Al2CuNi in Imm2
functional: DFT-PBEsol
lattice parameter along the a axis: 2.753 angstrom
b-axis lattice constant: 7.774 angstrom
lattice constant c: 4.745 angstrom
mass density: 5.763 g/cc
mean distance to the closest neighbouring atom: 2.480 angstrom
shortest interatomic contact: 2.475 angstrom

Ga4In2P3Sb3 in Pmm2, Sn_In center, 1 in 4
functional: DFT-r2SCAN
lattice parameter along the a axis: 4.179 angstrom
b-axis lattice constant: 12.97 angstrom
lattice constant c: 5.792 angstrom
⟨d_NN⟩ (dopant site, 4-fold coordination): 2.754 angstrom
relative change in volume per atom: 0.295 %

InScSi2O7 in C2
functional: DFT-PBEsol
lattice parameter along the a axis: 6.571 angstrom
b-axis lattice constant: 8.582 angstrom
lattice constant c: 4.717 angstrom

Hf2CO in R-3m, S substituting for C, 25% S
functional: DFT-PBEsol
lattice parameter along the a axis: 3.302 angstrom
lattice constant c: 15.93 angstrom
⟨d_NN⟩ (dopant site, 6-fold coordination): 2.433 angstrom
relative change in volume per atom: 4.714 %

cubic ReO3, Ta_Re center, 1 in 8
functional: DFT-r2SCAN
lattice parameter along the a axis: 3.764 angstrom
⟨d_NN⟩ (dopant site, 6-fold coordination): 1.936 angstrom
relative change in volume per atom: 1.446 %

MoTaSe4, Cl_Se center (next to 1 Mo and 2 Ta) in a sheet, 1 in 24
functional: DFT-PBE
lattice parameter along the a axis: 3.388 angstrom
b-axis lattice constant: 5.893 angstrom
thickness between the outermost atoms: 3.428 angstrom
⟨d_NN⟩ (dopant site, 3-fold coordination): 2.535 angstrom
ΔA_atom/A_atom: -0.744 %

AlNi, film, in (110) orientation,, about 8 Å thick
functional: DFT-PBEsol
lattice parameter along the a axis: 2.863 angstrom
b-axis lattice constant: 4.048 angstrom
mean distance to the closest neighbouring atom: 2.431 angstrom
thickness between the outermost atoms: 6.229 angstrom

TiTaAl4 in Amm2, Zn substituting for Al (site 2 of 4), 1 in 24
functional: DFT-PBEsol
lattice parameter along the a axis: 3.976 angstrom
b-axis lattice constant: 3.884 angstrom
lattice constant c: 12.14 angstrom
⟨d_NN⟩ (dopant site, 12-fold coordination): 2.785 angstrom
relative change in volume per atom: -0.287 %

TaP in P-6m2
functional: DFT-PBE
lattice parameter along the a axis: 3.319 angstrom
lattice constant c: 3.338 angstrom

Rh2Ru5 in C2/m, Au_Rh center, 1 in 10
functional: DFT-r2SCAN
lattice parameter along the a axis: 8.901 angstrom
b-axis lattice constant: 2.682 angstrom
lattice constant c: 8.068 angstrom
⟨d_NN⟩ (dopant site, 12-fold coordination): 2.744 angstrom
relative change in volume per atom: 0.741 %

PbSiGe2 in Pmn2_1
functional: DFT-PBE
lattice parameter along the a axis: 4.194 angstrom
b-axis lattice constant: 8.530 angstrom
lattice constant c: 6.042 angstrom
mass density: 5.848 g/cc
mean distance to the closest neighbouring atom: 2.506 angstrom
shortest interatomic contact: 2.420 angstrom

NbTi2HfN4 in C2/m
functional: DFT-r2SCAN
lattice parameter along the a axis: 10.20 angstrom
b-axis lattice constant: 3.067 angstrom
lattice constant c: 5.392 angstrom
cell angle beta (conventional cell): 100.3 deg

Fe2Mn in Fmmm
functional: DFT-PBE
lattice parameter along the a axis: 2.796 angstrom
b-axis lattice constant: 3.985 angstrom
lattice constant c: 12.06 angstrom
mass density: 8.233 g/cc
mean distance to the closest neighbouring atom: 2.434 angstrom
shortest interatomic contact: 2.434 angstrom

Ni2Cu3 in R-3m, Pt substituting for Ni, 12.5% Pt
functional: DFT-PBEsol
lattice parameter along the a axis: 2.503 angstrom
lattice constant c: 30.79 angstrom
⟨d_NN⟩ (dopant site, 12-fold coordination): 2.531 angstrom
relative change in volume per atom: 2.580 %

AlCuRu in F-43m
functional: DFT-PBE
lattice parameter along the a axis: 5.679 angstrom

ordered Sn0.125Si0.875 in R3
functional: DFT-PBEsol
lattice parameter along the a axis: 9.645 angstrom
lattice constant c: 5.741 angstrom
mass density: 3.396 g/cc
mean distance to the closest neighbouring atom: 2.379 angstrom
average distance between Sn and its 4 nearest neighbours: 2.614 angstrom

ordered CdSe0.75Te0.25 in P3m1, Al_Cd center (site 2 of 4), 1 in 16
functional: DFT-r2SCAN
lattice parameter along the a axis: 4.410 angstrom
lattice constant c: 14.46 angstrom
⟨d_NN⟩ (dopant site, 4-fold coordination): 2.588 angstrom
relative change in volume per atom: -0.035 %

TaHf3C4 in P4/mmm, Zr_Ta center, 1 in 4
functional: DFT-PBEsol
lattice parameter along the a axis: 3.237 angstrom
lattice constant c: 9.142 angstrom
⟨d_NN⟩ (dopant site, 6-fold coordination): 2.317 angstrom
relative change in volume per atom: 0.997 %

Pb3S2Se in P-3m1
functional: DFT-PBEsol
lattice parameter along the a axis: 4.221 angstrom
lattice constant c: 10.33 angstrom
mass density: 7.965 g/cc
mean distance to the closest neighbouring atom: 2.971 angstrom
shortest interatomic contact: 2.957 angstrom

MnMgTe2 in P-4m2
functional: DFT-PBE
lattice parameter along the a axis: 4.528 angstrom
lattice constant c: 6.371 angstrom

La2O3 in P-3m1, F_O center (6-fold site), under -1% of biaxial strain in the (0001) plane, 1 in 18
functional: DFT-PBEsol
lattice parameter along the a axis: 3.866 angstrom
lattice constant c: 6.120 angstrom
⟨d_NN⟩ (dopant site, 6-fold coordination): 2.784 angstrom
relative change in volume per atom: 0.099 %

Al8Se7S in P3m1
functional: PBE+D3(BJ)
lattice parameter along the a axis: 3.711 angstrom
lattice constant c: 32.35 angstrom

GeSi5 in I-4m2, B substituting for Si (site 1 of 3), 1 in 25
functional: DFT-PBEsol
lattice parameter along the a axis: 3.840 angstrom
lattice constant c: 16.22 angstrom
⟨d_NN⟩ (dopant site, 4-fold coordination): 2.084 angstrom
relative change in volume per atom: -2.980 %

ordered In0.2Ga0.8Sb in Cm, Zn_Ga center (site 3 of 4), 12.5% Zn
functional: DFT-PBEsol
lattice parameter along the a axis: 14.43 angstrom
b-axis lattice constant: 4.354 angstrom
lattice constant c: 10.70 angstrom
⟨d_NN⟩ (dopant site, 4-fold coordination): 2.601 angstrom
relative change in volume per atom: -0.963 %

α-TiO in C2/m
functional: DFT-PBEsol
lattice parameter along the a axis: 9.207 angstrom
b-axis lattice constant: 4.123 angstrom
lattice constant c: 5.761 angstrom
mass density: 5.082 g/cc
mean distance to the closest neighbouring atom: 2.019 angstrom
cell angle beta (conventional cell): 107.4 deg
experiment: a = 9.34 Å (diffraction, on the paper's own axes), density 4.93 g/cm³ (α, monoclinic, theoretical density)

Al2S3 in R-3c
functional: DFT-PBEsol
lattice parameter along the a axis: 6.022 angstrom
lattice constant c: 16.30 angstrom

Sn4As3 in R-3m, In_Sn center (3-fold site), 1 in 16
functional: DFT-PBE
lattice parameter along the a axis: 4.136 angstrom
lattice constant c: 36.85 angstrom
⟨d_NN⟩ (dopant site, 3-fold coordination): 2.826 angstrom
relative change in volume per atom: -0.508 %

AlNbHfC in P-3m1, Sc_Hf center, 12.5% Sc
functional: DFT-r2SCAN
lattice parameter along the a axis: 3.182 angstrom
lattice constant c: 14.17 angstrom
⟨d_NN⟩ (dopant site, 3-fold coordination): 2.269 angstrom
relative change in volume per atom: 0.307 %

In2CdPdLi4 in R3m, Au_Cd center, 1 in 4
functional: DFT-PBE
lattice parameter along the a axis: 4.627 angstrom
lattice constant c: 22.84 angstrom
⟨d_NN⟩ (dopant site, 14-fold coordination): 3.017 angstrom
relative change in volume per atom: -1.346 %

InPd2Sr2 in C2/c
functional: DFT-PBE
lattice parameter along the a axis: 10.57 angstrom
b-axis lattice constant: 6.097 angstrom
lattice constant c: 8.425 angstrom
cell angle beta (conventional cell): 103.7 deg
experiment: a = 10.487, b = 6.035, c = 8.306 Å (Crystal structure determination, on the paper's own axes)

Al5Ni2IrRu2 in P4mm
functional: DFT-PBEsol
lattice parameter along the a axis: 2.968 angstrom
lattice constant c: 14.38 angstrom
mass density: 8.480 g/cc
mean distance to the closest neighbouring atom: 2.520 angstrom
shortest interatomic contact: 2.478 angstrom

delafossite InCuO2 in R-3m, Ti_In center, 1 in 7
functional: DFT-PBE
lattice parameter along the a axis: 3.336 angstrom
lattice constant c: 17.52 angstrom
⟨d_NN⟩ (dopant site, 6-fold coordination): 2.033 angstrom
relative change in volume per atom: -1.397 %